V2Se3 (space group P-1) by HSE06 → calculated gap of one spin 1.20 eV
Cs2CaInSb2 (space group Ibam) by r2SCAN+rVV10 → formation energy -0.7 eV per atom
C16H20Cl2FeMnN6O2 (space group P-1, #2) by r2SCAN+rVV10 → volume 10 Å³ per atom; vs measured: volume 10.28 Å³/atom (298 K, diffraction)
Tl6VBr8 (space group Fm-3m, #225) by r2SCAN+U+rVV10 → magnetic moment 0.0 μB per atom
LiAgTe (space group F-43m) by HSE06 → calculated band gap 1.6 eV
BaCaVF7 (space group P21/c) by r2SCAN+U → mean Bader charge (Ba) 1.76 e, mean Bader charge (Ca) 1.69 e, mean Bader charge (V) 2.11 e, mean Bader charge (F) -0.79 e
K2SrCr2O8 (space group R-3m, #166) by r2SCAN → quadrupole coupling size (Sr) 82.0 MHz, highest NQR line (Sr) 13.7 MHz, field gradient Vzz (Cr) 0.73 ×10²¹ V/m², field gradient's asymmetry (Cr) 0.00, quadrupole coupling size (Cr) 2.64 MHz, highest NQR line (Cr) 1.32 MHz
RbCoUS3 (space group Cmcm, #63) by r2SCAN → formation energy -1.5 eV per atom
Sc3Zr2Al3 (space group Immm, #71) by r2SCAN → resistivity times mean free path along worst axis 21.0 ×10⁻¹⁶ Ω m²
PtAgAu4 (space group Cmc2_1, #36) by r2SCAN → plasma frequency 6.52 eV, rms Fermi velocity 9.14 ×10⁵ m/s, resistivity times mean free path 11.0 ×10⁻¹⁶ Ω m², lowest plasma frequency 5.95 eV, highest plasma frequency 7.39 eV, resistivity times mean free path along best axis 7.80 ×10⁻¹⁶ Ω m²
RbAgMn2Br6 (space group C2/c, #15) by r2SCAN+U+rVV10 → electrons per atom (filled shells, Rb 4p) 6.0, band centre from the valence band top (filled shells, Rb 4p) -9.31 eV, electrons per atom (filled shells, Ag 4d) 9.9, band centre from the valence band top (filled shells, Ag 4d) -1.81 eV, electrons per atom (filled shells, Mn 3d) 5.2, band centre from the valence band top (filled shells, Mn 3d) -3.24 eV
HfTi2Pd4As4 (space group Pm, #6) by r2SCAN → states at the Fermi level per eV per atom of its element (Hf 5d) 0.21, states at the Fermi level per eV per atom of its element (Ti 3d) 0.38, states at the Fermi level per eV per atom of its element (Pd 4d) 0.068, states at the Fermi level per eV per atom of its element (As 4s) 0.003, states at the Fermi level per eV per atom of its element (As 4p) 0.063